## LiMg6MnO8 (P4/mmm)
GGA-PBEsol results
DOS within ~0.4 eV of E_F: 0.045 states/eV per atom
spin polarization near E_F: 42.12 %
maximum spin magnetic moment on a single atom: 3.143 μB

## FeCoNi₂ (Pmmm), (110) facet, 8.0 Å thick layer
GGA-PBEsol results
DOS within ~0.2 eV of E_F: 0.866 states/eV per atom
spin polarization near E_F: -66.51 %
maximum spin magnetic moment on a single atom: 2.792 μB

## Li₂ZnGe (F-43m), (110) facet, 4.3 Å thick layer
PBE+D3(BJ) results
remark: doubtful: it includes the strain energy of another functional's geometry
γ_surf: 0.97 J m-2

## rutile titania, (101) facet, 7.4 Å thick layer
AM05 results
electron affinity: 4.37 eV
measured: TiO2 (rutile, P42/mnm): electron affinity = 3.9 eV (approximate)

## GaInO₃ (R32)
r²SCAN results
mean atomic volume: 11.2 Å³/atom
measured: GaInO3 (P63/mmc): volume = 11.42 Å³/atom (diffraction)

## Bi₂Sb₂Te₃Se₃, free-standing 2D crystal
PET-OMat-S (machine-learned potential) results
mixing enthalpy ΔH_mix with respect to BiSbTe₃ and BiSbSe₃ in the same 2D structure: 12.29 meV/atom

## Nb₂W₃C₂N₃ (P3m1)
PET-OMat-S (machine-learned potential) results
elastic tensor component C44: 169.5 GPa
ν_VRH: 0.255

## wurtzite zinc(II) oxide (P6₃mc), (10-10) facet, 5.7 Å thick layer
GGA-PBEsol results
electron affinity: 4.66 eV
measured: electron affinity = 4.6 eV (single crystal, (10-10) face, sputtered and annealed, extrapolated to time zero after annealing, ARUPS)

## TaSi₃C₂Ge₂ (P3m1), (11-20) facet, 6.7 Å thick layer
GGA-PBEsol results
γ_surf: 0.87 J m-2

## TaNbW2Se3S5 (Pm)
r2SCAN+rVV10 results
remark: doubtful: it includes the strain energy of another functional's geometry
ΔE_f: -0.97 eV/atom

## Mo₃S₄SeTe (Cm)
GFN1-xTB (tight binding) results
remark: doubtful: it relaxed to a cell whose proportions differ from the given one's by over 8%
calculated widest gap in the density of states around E_F: 1.109 eV
calculated E_LUMO − E_HOMO: 1.109 eV

## ordered W₀.₅Mo₀.₅N (P-6m2), neutral tungsten antisite on the molybdenum site, vs. pure elements, 36 atoms/cell
MACE-MPA-0 (machine-learned potential) results
ΔE_f: 0.31 eV

## Hf₂ZrSe₄Te₂ (C2/m)
rev-vdW-DF2 results
ΔE_f: -1.23 eV/atom

## 2H-MoTe2 (P63/mmc), sheet, 3 layers
vdW-DF-cx results
calculated E_g: 0.87 eV
measured: MoTe2 (P63/mmc): optical gap = 1.1 eV (nanostructure, 1 layer, absorption spectrum)

## MoSTe (P3m1), neutral vacancy on the molybdenum sublattice (site 2 of 4), vs. pure elements, 36 atoms/cell
DFT-LDA results
remark: doubtful: it includes the strain energy of another functional's geometry
ΔE_f: 3.85 eV

## CsCl-type LiAg (Pm-3m), (110) facet, 9.0 Å thick layer
revPBE results
E_vac − E_F: 3.38 eV

## BaMg₂PbSb (Pmm2)
PET-OMat-S (machine-learned potential) results
bulk modulus K: 33 GPa

## galena (lead(II) sulfide)
GGA-PBEsol results
calculated E_g: 0.18 eV
measured: band gap = 0.4 eV (bulk)

## Ti₃SiO₈ (P-4m2), oxygen-site nitrogen (next to 2 Ti), 1 of 16 replaced
GGA-PBEsol results
a: 5.717 Å
c-axis lattice parameter: 8.266 Å
average bond length at the dopant site (2 nearest neighbors): 1.874 Å
change in average atomic volume: 0.835 %

## Au₃Cu (P4/mmm)
rev-vdW-DF2 results
DOS within ~0.2 eV of E_F: 0.265 states/eV per atom
mean magnitude of the group velocity on the Fermi surface: 10.14 10⁵ m/s

## GeSiO4 (Cmmm)
PBE0@PBE results
calculated E_g^dir: 5.811 eV

## chalcopyrite silver aluminium telluride
GGA-PBEsol results
calculated E_g: 1.10 eV
measured: band gap = 2.35 eV

## ordered Sc₀.₅In₀.₅N (P4/mmm), (110) facet, 4.5 Å thick layer
GGA-PBEsol results
γ_surf: 1.03 J m-2

## ZnNi₃O₄ (Pm-3m)
LDA (VWN) results
remark: not the ground state; doubtful: it includes the strain energy of another functional's geometry
alloy formation enthalpy from the Fm-3m parent compounds NiO and ZnO: 14.34 meV/atom